{"compound": "CdSe", "system": "(110) slab, slab thickness of about 13 Å", "method": "GGA-PBE", "lattice constant a [Å]": 4.386, "lattice constant b [Å]": 6.202, "mean distance to the nearest neighbour [Å]": 2.644, "height between the outermost atoms [Å]": 11.36}
{"compound": "orthorhombic Al3As2P", "space_group": "Imm2", "method": "GGA-PBE", "lattice constant a [Å]": 3.998, "lattice constant b [Å]": 11.99, "lattice constant c [Å]": 5.652}
{"compound": "NaTl-type CdLi", "method": "GGA-PBE", "lattice constant a [Å]": 6.737, "density [g/cm³]": 5.185, "mean distance to the nearest neighbour [Å]": 2.917, "shortest distance between two atoms [Å]": 2.917, "experiment": "a = 6.69 Å (NaTl type)"}
{"compound": "orthorhombic NbS3TeW", "space_group": "Pmm2", "method": "PBE+D3(BJ)", "lattice constant a [Å]": 3.296, "lattice constant b [Å]": 12.59, "lattice constant c [Å]": 5.669, "density [g/cm³]": 7.066, "mean distance to the nearest neighbour [Å]": 2.476, "mean distance from Te to its 3 nearest neighbours [Å]": 2.730}
{"compound": "tetragonal Co3FeGeNi3", "space_group": "P4mm", "system": "Al-on-Fe substitution (Al(Fe)), substituted fraction x = 1/4", "method": "GGA-PBEsol", "lattice constant a [Å]": 3.516, "lattice constant c [Å]": 6.981, "mean distance from the doped site to its 12 nearest neighbours [Å]": 2.485, "change in volume per atom [%]": 0.433}
{"compound": "tetragonal As2Co2Sr", "space_group": "I4/mmm", "system": "Si-on-As substitution (Si(As)), 10% Si doping", "method": "GGA-PBE", "lattice constant a [Å]": 3.993, "lattice constant c [Å]": 11.41, "mean distance from the doped site to its 4 nearest neighbours [Å]": 2.254, "change in volume per atom [%]": -0.918}
{"compound": "rhombohedral MoRe3S4Te4", "space_group": "R3m", "system": "Al-on-Mo substitution (Al(Mo)), substituted fraction x = 1/4", "method": "r²SCAN", "lattice constant a [Å]": 7.104, "lattice constant c [Å]": 18.29, "mean distance from the doped site to its 3 nearest neighbours [Å]": 2.392, "change in volume per atom [%]": 1.406}
{"compound": "tetragonal AgLiS", "space_group": "P4_2/mmc", "method": "GGA-PBEsol", "lattice constant a [Å]": 4.203, "lattice constant c [Å]": 5.902, "density [g/cm³]": 4.679, "mean distance to the nearest neighbour [Å]": 2.568, "mean distance from Ag to its 10 nearest neighbours [Å]": 2.806}
{"compound": "monoclinic ordered Sc0.125Al0.875N", "space_group": "Cm", "system": "Hg-on-Al substitution (Hg(Al)) (site 3 of 5), 7.14% Hg doping", "method": "GGA-PBEsol", "lattice constant a [Å]": 10.16, "lattice constant b [Å]": 6.379, "lattice constant c [Å]": 5.549, "mean distance from the doped site to its 4 nearest neighbours [Å]": 2.221, "change in volume per atom [%]": 3.190}
{"compound": "PbTe", "space_group": "P63/mmc", "method": "r²SCAN", "lattice constant a [Å]": 4.544, "lattice constant c [Å]": 7.929, "density [g/cm³]": 7.841, "mean distance to the nearest neighbour [Å]": 3.288, "shortest distance between two atoms [Å]": 3.288, "experiment": "PbTe (altaite, Fm-3m): density = 8.16 g/cm³ (293 K)"}
{"compound": "monoclinic HfLa2O8W", "space_group": "Pc", "method": "GGA-PBE", "lattice constant a [Å]": 7.805, "lattice constant b [Å]": 5.572, "lattice constant c [Å]": 7.993}
{"compound": "trigonal PtSeTe", "space_group": "P3m1", "system": "As-on-Se substitution (As(Se)), substituted fraction x = 1/9", "method": "PBE+D3(BJ)", "lattice constant a [Å]": 3.921, "lattice constant c [Å]": 4.888, "mean distance from the doped site to its 3 nearest neighbours [Å]": 2.558, "change in volume per atom [%]": -0.363}
{"compound": "rhombohedral Al4C3", "space_group": "R-3m", "system": "N substituting for C (5-fold site), under +1.5% of biaxial strain in the (0001) plane, 1 in 12", "method": "GGA-PBEsol", "lattice constant a [Å]": 3.389, "lattice constant c [Å]": 24.68, "mean distance from the doped site to its 5 nearest neighbours [Å]": 2.054, "change in volume per atom [%]": -0.995}
{"compound": "Sn3CGe2", "space_group": "P3m1", "method": "GGA-PBEsol", "lattice constant a [Å]": 4.062, "lattice constant c [Å]": 10.14, "density [g/cm³]": 5.885, "mean distance to the nearest neighbour [Å]": 2.419, "shortest distance between two atoms [Å]": 2.196}
{"compound": "cubic AlCuNiRu", "space_group": "F-43m", "system": "Fe-on-Ni substitution (Fe(Ni)), substituted fraction x = 1/8", "method": "GGA-PBE", "lattice constant a [Å]": 5.885, "mean distance from the doped site to its 8 nearest neighbours [Å]": 2.551, "change in volume per atom [%]": 0.169}
{"compound": "orthorhombic AlAsIn2P2", "space_group": "Imm2", "method": "GGA-PBE", "lattice constant a [Å]": 4.158, "lattice constant b [Å]": 12.41, "lattice constant c [Å]": 5.874, "density [g/cm³]": 4.311, "mean distance to the nearest neighbour [Å]": 2.464, "shortest distance between two atoms [Å]": 2.382}
{"compound": "beta-Li3O4P", "system": "S-on-O substitution (S(O)) (site 2 of 3), substituted fraction x = 1/16", "method": "r²SCAN", "lattice constant a [Å]": 6.174, "lattice constant b [Å]": 5.322, "lattice constant c [Å]": 4.902, "mean distance from the doped site to its nearest neighbour [Å]": 1.989, "change in volume per atom [%]": 5.771}
{"compound": "monoclinic Al3As2Ga2P3", "space_group": "Cm", "method": "GGA-PBEsol", "lattice constant a [Å]": 6.788, "lattice constant b [Å]": 3.919, "lattice constant c [Å]": 16.17}
{"compound": "monoclinic LiMnO2", "space_group": "P2/c", "method": "GGA-PBE", "lattice constant a [Å]": 2.798, "lattice constant b [Å]": 5.733, "lattice constant c [Å]": 5.462}
{"compound": "orthorhombic AsBiGaIn", "space_group": "Pmm2", "system": "Sn-on-In substitution (Sn(In)), 25% Sn doping", "method": "GGA-PBE", "lattice constant a [Å]": 4.446, "lattice constant b [Å]": 4.494, "lattice constant c [Å]": 6.389, "mean distance from the doped site to its 4 nearest neighbours [Å]": 2.856, "change in volume per atom [%]": 1.416}
{"compound": "hexagonal Co2In9K", "space_group": "P6/mmm", "method": "GGA-PBEsol", "lattice constant a [Å]": 8.700, "lattice constant c [Å]": 4.183, "density [g/cm³]": 7.207, "mean distance to the nearest neighbour [Å]": 2.763, "mean distance from Co to its 9 nearest neighbours [Å]": 2.705, "experiment": "a = 8.791, c = 4.236 Å (293 K, diffraction)"}
{"compound": "InGaN2", "space_group": "P-4m2", "system": "Sn substituting for Ga, 1 in 8", "method": "GGA-PBEsol", "lattice constant a [Å]": 3.362, "lattice constant c [Å]": 4.827, "mean distance from the doped site to its 4 nearest neighbours [Å]": 2.095, "change in volume per atom [%]": 2.537}
{"compound": "Ge2SiN4", "space_group": "Pm", "system": "Al substituting for Ge (site 2 of 4), 1 in 8", "method": "GGA-PBEsol", "lattice constant a [Å]": 7.967, "lattice constant b [Å]": 3.031, "lattice constant c [Å]": 7.965, "mean distance from the doped site to its 4 nearest neighbours [Å]": 1.828, "change in volume per atom [%]": 0.209}
{"compound": "trigonal MgN2Sn", "space_group": "P3m1", "system": "O-on-N substitution (O(N)) (next to 1 Mg and 3 Sn), 12.5% O doping", "method": "GGA-PBEsol", "lattice constant a [Å]": 3.459, "lattice constant c [Å]": 5.512, "mean distance from the doped site to its 4 nearest neighbours [Å]": 2.177, "change in volume per atom [%]": 1.695}